Calculated properties

## VWRuC (P-6m2)
SevenNet-l3i5 (machine-learned potential) results
remark: without LO-TO splitting
highest phonon wavenumber at q = 0 (without LO–TO splitting): 582 1/cm

## TaTi4VC3 (P3m1)
DFT-PBEsol results
average volume per atom: 13 Å³/atom

## K2MgSnTe4 (I-42m)
DFT-PBEsol results
elastic Debye temperature θD: 161.9 K

## ScLiGa2 (R-3m), cell parameters taken from ScCuGa2
DFT-r2SCAN results
intrinsic resistivity at 300 K: 23 uOhm cm

## La3CuSnSe7 (P63), uniaxial strain ε = -3% along [11-20]
DFT (LDA) results
calculated band gap Eg: 1.1 eV

## fluorite-type SrF2, [001], [110] shear strain component = +4.5%
TPSS results
calculated band gap Eg: 7.5 eV

## Nb2S (P4/nmm), uniaxial strain ε = +3% along [110]
GFN1-xTB (tight binding) results
remark: doubtful: it relaxed to a cell whose proportions differ from the given one's by over 8%
average volume per atom: 17 Å³/atom

## LaIrCo2 (C2/m)
DFT-PBEsol results
remark: doubtful: it relaxed to a cell whose proportions differ from the given one's by over 8%
lowest zone-center optical phonon frequency (negative if imaginary): 64.08 1/cm

## alpha-SnSe (Pnma), +1.6% uniaxial strain along [100], other dimensions held
r2SCAN+rVV10 results
calculated Eg (direct): 1.214 eV
observed: unstrained SnSe (Pnma): smallest direct gap 1.3 eV

## SbSeBr (Cmc21)
PET-OMat-S+D3(BJ) (machine-learned potential) results
average volume per atom: 30 Å³/atom

## CoSnF6 (R-3)
SCAN+rVV10 results
magnetization M: 0.4 μ_B/atom

## ScTi2TaO8 (I-4m2)
DFT-PBEsol results
modulus of rigidity (Hill average): 35.75 GPa
E_VRH: 101.3 GPa
second-order elastic constant C11: 290.9 GPa
second-order elastic constant C12: 167.0 GPa
second-order elastic constant C13: 137.8 GPa

## MgZn2O3 (I-4m2), (001) biaxial strain, ε = +1%
DFT-HSE06 results
calculated band gap Eg: 3.2 eV
observed: MgZn2O3 (alloy, P63mc): band gap 3.99 eV (film, optical transmission)

## CsK2Rb2F5 (C2/m)
DFT-PBEsol results
lowest zone-center optical phonon frequency (negative if imaginary): 47.21 1/cm
average high-frequency dielectric constant: 2.175
static refractive index n(0) averaged over directions: 1.475

## Ag2ZnSiS2TeSe (P1)
MACE-MPA-0 (machine-learned potential) results
average volume per atom: 24 Å³/atom

## KTlSe2 (I4/mcm)
r2SCAN+D3(BJ) results
E_form: -0.8 eV/atom

## MoWC2 (P63/mmc)
DFT-r2SCAN results
intrinsic resistivity at 300 K: 41 uOhm cm

## Mg2Zn5S7 (R3m)
DFT-PBEsol results
lowest zone-center optical phonon frequency (negative if imaginary): 32.67 1/cm
average high-frequency dielectric constant: 5.451
orientation-averaged phonon thermal conductivity at 300 K: 15.69 W m⁻¹ K⁻¹
lattice thermal conductivity perpendicular to the c axis at 300 K: 18.51 W m⁻¹ K⁻¹
c-axis lattice thermal conductivity at 300 K: 10.06 W m⁻¹ K⁻¹
average κL at 300 K (isotopically pure): 16.57 W m⁻¹ K⁻¹

## CrW3Sb8 (P422)
SCAN results
remark: not the ground state; doubtful: it includes the strain energy of another functional's geometry
E_form: 0.3 eV/atom

## Rb2PbZnF6 (Fm-3m)
DFT-PBEsol results
E_form: -2.5 eV/atom

## Mg3Zn2Sn (P4/mmm)
DFT-PBEsol results
remark: without LO-TO splitting
highest phonon wavenumber at q = 0 (without LO–TO splitting): 230 1/cm

## NbMo6 (R-3m)
DFT-HSE06 results
average volume per atom: 16 Å³/atom

## CaY2F8 (C2/m)
SevenNet-0 (machine-learned potential) results
E_form: -4.0 eV/atom

## SnGeO4 (I-4m2), (001) biaxial strain, ε = -2.4%
rigid-ion Morse (force field) results
energy difference ΔE with respect to the unstrained lattice: 15.39 meV atom⁻¹
average in-plane stress (tensile positive): -8.864 GPa

## OsRuAs4 (P2/m)
PET-MAD-S 1.6 (machine-learned potential) results
average volume per atom: 17 Å³/atom

## Ti4RhPd (P4/mmm), (001) biaxial strain, ε = -3%
SCAN results
electronic density of states near the Fermi level (within about 0.2 eV): 0.575 states/eV per atom

## GeSiO4 (Cmmm), (010) biaxial strain, ε = +1.6%
HSE06+BSE results
n at 589 nm including e–h interaction: 1.959

## In5Sn (Cmmm)
DFT-PBEsol results
remark: without LO-TO splitting
highest phonon wavenumber at q = 0 (without LO–TO splitting): 111 1/cm

## Ba2ZrTiN4 (P4mm)
DFT-HSE06 results
average volume per atom: 17 Å³/atom

## Y2N (R-3m)
DFT-PBEsol results
electronic density of states near the Fermi level (within about 0.2 eV): 0.890 states/eV per atom
⟨vF⟩: 2.750 10⁵ m/s

## MgSc2SnN4 (I-42m)
evGW0@r2SCAN results
calculated band gap Eg: 3.3 eV

## Zr2CO (R-3m)
DFT-HSE06 results
bulk elastic modulus: 214 GPa